DFT results

At the PBE0 level, TaLa₆O₁₂ (space group No. 2) shows a volume of 16.0 Å3/atom. According to r²SCAN+rVV10, Sr2NiCu (space group P63/mmc) has a volume of 29.4 Å3/atom. According to r²SCAN+rVV10, Bi₂Ni₂Pr (space group No. 129) has a volume of 21.4 Å3/atom. At the DFT (r2SCAN) level, Zn₃CdSe₄ (space group No. 215) shows a volume of 24.2 Å3/atom. According to DFT (r2SCAN), Fe5Al6 (space group Immm) has a volume of 13.2 Å3/atom. According to DFT (r2SCAN), Pt₆ZrHo (space group No. 225) has a volume of 16.6 Å3/atom. At the DFT (r2SCAN) level, Ni₄Ca₄Ge₃ (space group No. 63) shows a volume of 19.2 Å3/atom. According to r²SCAN+rVV10, Pd₃SrLi₉ (space group No. 12) has a volume of 17.7 Å3/atom. According to DFT (r2SCAN), AsSe₂S (space group No. 1) has a volume of 31.1 Å3/atom. At the r²SCAN+rVV10 level, Ag₃KTe₂ (space group No. 12) shows a volume of 27.1 Å3/atom. Measurements on it find a volume of 27.66 Å³/atom (diffraction). At the DFT (r2SCAN) level, Ir₂NiLa₃ (space group No. 63) shows a volume of 23.7 Å3/atom. At the hybrid DFT (HSE06) level, Ir₃FeCs₁₂F₂₈ (space group No. 71) shows a volume of 21.6 Å3/atom. According to DFT (r2SCAN), SnScNd (space group No. 139) has a volume of 28.3 Å3/atom. According to DFT (r2SCAN), Mg3Pt3Zn2 (space group P63/mcm) has a volume of 16.4 Å3/atom. According to DFT (r2SCAN), ScMg₆LiO₈ (space group No. 123) has a volume of 9.4 Å3/atom. At the DFT (r2SCAN) level, Al₂InP₃ (space group No. 9) shows a volume of 22.0 Å3/atom. According to r²SCAN+rVV10, Ni₂TaTe₃ (space group No. 11) has a volume of 22.9 Å3/atom. At the hybrid DFT (HSE06) level, Ta₂Hg₂O₇ pyrochlore shows a volume of 13.1 Å3/atom. At the DFT (r2SCAN) level, BaSi(PO4)2 (space group C2/m) shows a volume of 12.5 Å3/atom. According to DFT (r2SCAN), Au₄K₃ (space group No. 71) has a volume of 30.6 Å3/atom. At the DFT-PBEsol level, Sc31PdAg32 (space group Im-3m) shows a volume of 19.2 Å3/atom. At the DFT (r2SCAN) level, LaMgNi2Si2 (space group P-3m1) shows a volume of 16.9 Å3/atom. At the DFT (r2SCAN) level, Sc₈Ag₇Ba₁₆LiO₃₂ (space group No. 139) shows a volume of 17.8 Å3/atom. At the hybrid DFT (HSE06) level, W₈TiAl₁₅O₄₈ (space group No. 149) shows a volume of 9.3 Å3/atom. According to r²SCAN+rVV10, SnSiTe3 (space group P-31m) has a volume of 31.5 Å3/atom. According to DFT (r2SCAN), RuSi₁₅C₁₆ (space group No. 217) has a volume of 10.5 Å3/atom. At the DFT (r2SCAN) level, Ga₅Ag₁₂Ca₂ (space group No. 166) shows a volume of 18.8 Å3/atom. At the DFT (r2SCAN) level, GdGaGe (space group P3m1) shows a volume of 21.4 Å3/atom. According to DFT (r2SCAN), MoB₃ (space group No. 166) has a volume of 9.1 Å3/atom. At the DFT (r2SCAN) level, OsMgO₄ (space group No. 14) shows a volume of 10.8 Å3/atom. According to r²SCAN+rVV10, ZnMgTeS (space group No. 156) has a volume of 25.5 Å3/atom. At the DFT (r2SCAN) level, Cr2Rh3 (space group I4/mmm) shows a volume of 13.5 Å3/atom.